GaAl5P5As in Cm (under biaxial strain of +2% in the (001) plane, other dimensions fixed) was studied in HSE06, where its theoretical energy band gap equals 2.19 eV.
Within TASK, Au3TaSe2Te2 in Cmm2 is found to have an electron effective mass m* of 0.27 m_e.
TaSi5C6 in P3m1 was studied in GFN1-xTB (tight binding) (remark: without LO-TO splitting), where its highest Γ-point phonon frequency equals 813 cm⁻¹.
Within vdW-DF3-opt2, ordered In0.75Al0.25Sb0.625As0.375 in Cm (remark: doubtful: it includes the strain energy of another functional's geometry) is found to have a ΔHf of -0.15 eV/atom.
FeB2 (iron diboride) in Pnma was studied in PBE0, where its theoretical energy band gap equals 1.84 eV.
Al2CO (aluminum monoxycarbide) in R-3m was studied in r2SCAN, where its a equals 3.060 Å, its unit cell dimension c equals 29.22 Å, its D_calc equals 3.447 g cm⁻³, its mean nearest-neighbour distance equals 1.948 Å, its shortest O nearest-neighbour distance equals 1.886 Å and its distance from O to its farthest first-shell neighbor equals 1.991 Å. Experiment gives Al2CO (wurtzite type, P63mc) a density of 3.09 g/cm³ (X-ray density, x-ray diffraction).
VNi6Bi in P4/mmm (-2% isotropic strain within the (001) plane) was studied in LDA, where its ΔE vs. the undeformed cell equals 8.233 meV atom⁻¹ and its direction-averaged in-plane stress σip (positive for tension) equals -6.009 GPa.
Within PBEsol, BeMgSn2Sb4 in I-42m (remark: without LO-TO splitting) is found to have a highest Γ-point phonon frequency of 475 cm⁻¹.
Sr2PtPd3 in R-3m (-1.6% biaxial strain in the (10-10) plane) was studied in PBEsol, where its minimum optical phonon frequency ω_min at the Γ point (imaginary modes negative) equals 80.01 cm⁻¹.
LiSr2AgAs2 in P-6m2 (fixed LiSr2AgP2 cell) was studied in HSEsol, where its theoretical energy band gap equals 1.04 eV.
Within PBEsol, Y2In2GaN5 in R-3m (under biaxial strain of -2.25% in the (10-10) plane, other dimensions fixed) is found to have a theoretical energy band gap of 1.52 eV.
A-type Y2O3 in P-3m1 (+2.4% biaxial strain in the (0001) plane, other dimensions held) was studied in r2SCAN (remark: without LO-TO splitting), where its highest Γ-point phonon frequency equals 467 cm⁻¹. In experiments on unstrained Y2O3 (Ia-3), the highest zone-centre phonon is 592 cm⁻¹ (powder, Raman).
Ta2AsPO10 in P-4m2 was studied in LDA, where its hole effective mass (harmonic mean over directions) equals 2.023 m_e.
Within PBEsol, ordered LaIn0.5Ga0.5 in Fm-3m is found to have a bulk modulus of 57 GPa.
Within GFN1-xTB (tight binding), MnP-type NiSi in Pnma (+2% biaxial strain in the (100) plane) (remark: doubtful: it relaxed to a cell whose proportions differ from the given one's by over 8%) is found to have a V/N of 14.1 Å³/atom. Experiment gives unstrained NiSi (Pnma) a volume of 12.15 Å³/atom (diffraction).
Cd2HgZnSe4 in P-4m2 was studied in HSE06, where its theoretical minimum direct band gap equals 1.155 eV.